Computed values

Crystal	Symmetry	System	lab value	Method	Remark	Result
Ir3Si	I4/mcm	-	density 18.511 g/cm³ (X-ray)	DFT (PBEsol)	-	density 18.48 g/cm³; energy above competing phases -2 meV/atom; states at Fermi level 0.58 per eV per atom
In4 Sb1 Te3	I4/mmm, #139	-	-	r²SCAN+rVV10	74% if the elements aren't told apart	share of the equilibrium shape on its main form of face 50 %
(210) Al1 Os1 surface	Pm-3m, #221	-	-	DFT (r2SCAN)	-	work function 4.55 eV
ordered MgTe0.25Se0.75	R-3m, #166	neutral missing selenium atom	-	r²SCAN+rVV10	-	change of the net moment by a vacancy 0.00 μB
(101) Nb1 Ti2 Zn1 surface	I4/mmm, #139	-	-	DFT (r2SCAN)	-	surface energy 2.06 J/m2
F1 Mn1 Sb1 Sr1	P4/nmm, #129	-	-	DFT (r2SCAN)	-	net magnetic moment 0.00 μB/atom
(010) Ga3 Pt4 Y2 surface	Cmce, #64	alternative slab cut	-	DFT (r2SCAN)	-	surface energy 1.41 J/m2
(10-10) In2 N1 O1 Ti4 surface	P-3m1, #164	-	-	RPBE	on (10−10), with the saddle 0.07 eV below the gas	barrier to splitting gaseous H2O in RPBE 0.00 eV
Hf3Ge	P42/n	temperature: 1200	-	PET-MAD, by classical dynamics	-	mean linear thermal expansion from 300 K to 1200 K in dynamics under a universal potential 8.3 10⁻⁶/K
MgZn2As2	P-3m1	-	-	r²SCAN+rVV10	-	density 5.39 g/cm³; energy above competing phases -29 meV/atom; cohesive energy 2.69 eV/atom
La2O2(O2)	C2/m	Sr on La's site	-	r²SCAN, against HSE06's band edges	-	defect's acceptor level, above the valence-band top 1.30 eV; defect's deepest level, from the nearer band edge 1.30 eV; peak of the defect's emission 2.78 eV; defect's classical barrier to capture 1.61 eV
CeMgN2	R-3m	-	-	DFT (r2SCAN)	-	volume 13.6 Å³/atom
ordered Mg0.25Hg0.75S	P-43m, #215	-	-	the study of doping limits (r²SCAN+rVV10, against HSE06's band edges)	-	n-type doping limit below the conduction-band bottom -0.42 eV; p-type doping limit above the valence-band top 0.37 eV; higher doping limit 0.37 eV
D022 TaPd3	I4/mmm	-	-	DFT (r2SCAN)	-	bulk modulus 231 GPa
Zr5C4	R-3m	-	-	DFT (r2SCAN)	-	volume 14.6 Å³/atom
CoMoC2O4N2H8	P2_1/c, #14	-	volume 9.64 Å³/atom (293 K, diffraction)	DFT (r2SCAN)	-	volume 9.7 Å³/atom
(100) Bi2 O6 S1 surface	P2_1/c, #14	-	-	DFT (r2SCAN)	-	surface energy 0.27 J/m2
Ni7PdS16	R-3	-	-	hybrid DFT (HSE06)	-	calculated band gap 1.30 eV
ordered Mg0.5Zn0.5Se	Pmn2_1, #31	-	-	G0W0 with spin-orbit coupling	-	calculated band gap 3.38 eV
Ca3 F10 Rb4	I4/mmm, #139	-	-	DFT (r2SCAN)	-	density 3.46 g/cm³; energy above competing phases 3 meV/atom; cohesive energy 4.67 eV/atom
Cd5 O1 S4	I-4m2, #119	lithium-for-cadmium substitution	-	the study of a defect (r²SCAN, along one configuration coordinate)	-	width of the defect's emission band at half its height, at 300 K 0.45 eV; defect's Huang-Rhys factor 28.1
AgBO2	Cc	P on O's site	-	the study of a defect (r²SCAN, against HSE06's band edges)	-	defect's formation energy in mid-gap, under the growth that favours it 11.36 eV; defect's formation energy in mid-gap on its cheapest site, under the growth that favours it 11.36 eV
Fe1 N1 Zr3	Cmcm, #63	neutral missing nitrogen atom, N-rich growth conditions	-	DFT (r2SCAN)	-	formation energy 4.17 eV
Sr5Ga6O14	Cmc21	-	-	hybrid DFT (HSE06)	-	calculated least direct gap 4.72 eV; calculated band gap with spin-orbit coupling 4.72 eV
Ni2 S6 Ta9	P-62m, #189	-	-	DFT (r2SCAN)	-	density 10.66 g/cm³; energy above competing phases -23 meV/atom; cohesive energy 6.65 eV/atom; states at Fermi level 0.33 per eV per atom
O2 Pr1 Rb1	R-3m, #166	-	-	DFT (r2SCAN)	-	volume 19.3 Å³/atom
Hg3 S2 Te1	Cc, #9	-	-	a search for surface states (r²SCAN+rVV10, from the crystal's gap and with no slab)	with no slab calculated	calculated semilocal surface band gap 0.00 eV
Al4 Au6 Ca1	P-6m2, #187	-	-	DFT (r2SCAN)	with spin-orbit coupling	energy above competing phases 52 meV/atom
O6 V2 W1	P4_2/mnm, #136	-	-	hybrid DFT (HSE06)	-	formation energy -2.51 eV/atom
Li2 N1 O2 P1	Cmc2_1, #36	-	-	r²SCAN+rVV10	-	net magnetic moment 0.00 μB/atom
Mg2Ge3O8	C2/m	-	-	r²SCAN+U, scaled to measurement	-	energy of Mn²⁺'s emission from r2SCAN+U 1.77 eV
RbMo6Se7	R-3	(10-11) surface	-	DFT (r2SCAN)	-	adsorption energy of whole H2O in r2SCAN -0.81 eV